Within r2SCAN+SOC, Ba2TiSe3S (Immm) (remark: The undoped crystal's own electrons and holes change the coefficient by 10 μV/K or more up to 10²⁰ per cm³ at 300 K, up to 10²⁰ at 600 K and up to 10²¹ at 900 K, and the second set's often at heavier doping and lower temperature too. Those values, of which some even have their sign reversed, hang on the gap, and on giving electrons and holes the same relaxation time. r2SCAN usually makes a gap too narrow. HSE06 gives these bands a gap of 0.36 eV) is found to have an intrinsic S$_{cc}$(300 K) of 342 μV/K, an intrinsic S$_{cc}$(600 K) of 340 μV/K and an intrinsic S$_{cc}$(900 K) of 336 μV/K. intermetallic CaRhIn$_4$ (No. 51) was studied in HSE06+SOC, where its intrinsic S$_{cc}$(300 K) equals 0 μV/K, its intrinsic S$_{cc}$(600 K) equals -1 μV/K and its intrinsic S$_{cc}$(900 K) equals -1 μV/K. Within HSE06+SOC, hole transport in SnGeO$_4$ (No. 109) is found to have a (S²σ/τ)_max at T = 300 K of 4.9 ×10¹⁰ W/(m K² s), a (S²σ/τ)_max at T = 600 K of 14 ×10¹⁰ W/(m K² s) and a (S²σ/τ)_max at T = 900 K of 24 ×10¹⁰ W/(m K² s). Within DFT-r2SCAN, Zn$_4$MnS$_5$ (zinc manganese sulfide) (No. 156) (600 K) is found to have a lattice component of thermal conductivity (κ$_l$) of 7.8 W m⁻¹ K⁻¹, a monoisotopic lattice thermal conductivity of 7.9 W m⁻¹ K⁻¹, a κ$_{ph}$ with boundary scattering for 100 nm grains of 4.0 W m⁻¹ K⁻¹, a lattice thermal diffusivity of 3.8 mm²/s, a C$_V$ per unit volume of 2.02 MJ/(m³ K) and a heat-capacity-weighted anharmonic linewidth-to-frequency ratio in percent of 4.3. Within r2SCAN+SOC, free carriers (electrons) in BiCa$_4$SbS (No. 107) (remark: The undoped crystal's own electrons and holes change the coefficient by 10 μV/K or more up to 10¹⁸ per cm³ at 900 K, and the second set's often at heavier doping and lower temperature too. Those values hang on the gap, and on giving electrons and holes the same relaxation time. r2SCAN usually makes a gap too narrow. HSE06 gives these bands a gap of 1.03 eV) is found to have a (S²σ/τ)_max at T = 300 K of 7.2 ×10¹⁰ W/(m K² s), a (S²σ/τ)_max at T = 600 K of 21 ×10¹⁰ W/(m K² s) and a (S²σ/τ)_max at T = 900 K of 36 ×10¹⁰ W/(m K² s). Within r2SCAN+U, SrMn$_2$F$_6$ (strontium manganese fluoride) (No. 12) (remark: without LO-TO splitting) is found to have an ω$_{max}$(Γ) of 440 1/cm. yttrium nickel borocarbide (No. 139) was studied in DFT-r2SCAN, where its mean linear thermal expansivity at 200 K equals 6.3 10⁻⁶/K, its mean linear thermal expansivity at 300 K equals 7.8 10⁻⁶/K, its mean linear thermal expansivity at 400 K equals 8.5 10⁻⁶/K, its mean linear thermal expansivity at 500 K equals 9.0 10⁻⁶/K, its mean linear thermal expansivity at 700 K equals 9.5 10⁻⁶/K and its mean linear thermal expansivity at 1000 K equals 9.9 10⁻⁶/K. Heusler GaMnCo$_2$ was studied in DFT-r2SCAN, where its max. phonon frequency equals 305 1/cm, its mean phonon frequency equals 215 1/cm, its first-moment Debye temperature equals 413 K, its maximum phonon gap width Δω$_{max}$ equals 0 1/cm, its zero-point vibrational energy (ZPVE) equals 40.0 meV atom⁻¹ and its specific heat capacity at constant volume c$_V$ (T = 298 K) equals 0.374 J/g·K. Measurements on it find a Debye temperature of 360 K (L21 full Heusler, single crystal, calorimetric, specific heat). Within r2SCAN+SOC, free carriers (electrons) in β-hafnium chloronitride is found to have a Seebeck coefficient at 900 K and a carrier concentration of 1e+18 cm⁻³ of -692 μV/K, a Seebeck coefficient at 900 K and a carrier concentration of 1e+19 cm⁻³ of -493 μV/K, a Seebeck coefficient at 900 K and a carrier concentration of 1e+20 cm⁻³ of -295 μV/K and a Seebeck coefficient at 900 K and a carrier concentration of 1e+21 cm⁻³ of -102 μV/K. Free carriers (electrons) in KHoS$_2$ (potassium holmium sulfide) (No. 166) was studied in r2SCAN+SOC, where its Seebeck coefficient at 300 K and a carrier concentration of 1e+18 cm⁻³ equals -535 μV/K, its Seebeck coefficient at 300 K and a carrier concentration of 1e+19 cm⁻³ equals -338 μV/K, its Seebeck coefficient at 300 K and a carrier concentration of 1e+20 cm⁻³ equals -156 μV/K and its Seebeck coefficient at 300 K and a carrier concentration of 1e+21 cm⁻³ equals -43 μV/K. Within r2SCAN+SOC, hole transport in Ba$_2$P$_2$TeO$_9$ (No. 2) is found to have a (S²σ/τ)_max at T = 300 K of 6.3 ×10¹⁰ W/(m K² s), a (S²σ/τ)_max at T = 600 K of 5.8 ×10¹⁰ W/(m K² s) and a (S²σ/τ)_max at T = 900 K of 5.4 ×10¹⁰ W/(m K² s). Ca$_2$TeF$_2$ (No. 139) (300 K) was studied in DFT-r2SCAN, where its κ$_L$ along a equals 4.5 W m⁻¹ K⁻¹, its b-axis lattice thermal conductivity equals 4.5 W m⁻¹ K⁻¹ and its κ$_{lat}$ (c axis) equals 3.0 W m⁻¹ K⁻¹. SnCdCu$_2$Te$_3$Se (No. 8) was studied in r2SCAN+SOC (remark: The undoped crystal's own electrons and holes change the coefficient by 10 μV/K or more up to 10¹⁹ per cm³ at 300 K, up to 10²⁰ at 600 K and up to 10²⁰ at 900 K, and the second set's often at heavier doping and lower temperature too. Those values, of which some even have their sign reversed, hang on the gap, and on giving electrons and holes the same relaxation time. r2SCAN usually makes a gap too narrow. HSE06 gives these bands a gap of 0.51 eV), where its 300 K thermoelectric power (TEP) without doping equals -58 μV/K, its 600 K thermoelectric power (TEP) without doping equals -55 μV/K and its 900 K thermoelectric power (TEP) without doping equals -46 μV/K. Within DFT-r2SCAN, orthorhombic beryllium silicon nitride (remark: signs depend on the cell's orientation) is found to have a piezo constant e15 of 0.00 C/m2, a piezo constant e24 of 0.00 C/m2, a piezo constant e31 of -0.15 C/m2, a piezo constant e32 of -0.16 C/m2 and a piezo constant e33 of 0.39 C/m2. CrO₈RuSr₄ (No. 65) was studied in r2SCAN+U and HSE06, where its electronic part of the relative permittivity (ε$_{el}$) equals 5.10, its ionic part of the relative permittivity equals 11.3, its refractive index n equals 2.26, its linear birefringence equals 0.235, its sub-bandgap reflectance equals 0.149 and its optical polarizability equals 25.9 Å³ per formula unit. ordered inverse spinel MnMg$_2$O$_4$ (300 K) was studied in r2SCAN+U, where its phonon frequency below which 50% of the heat is carried for a grain size of 100 nm equals 120 1/cm and its phonon frequency below which 90% of the heat is carried for a grain size of 100 nm equals 279 1/cm.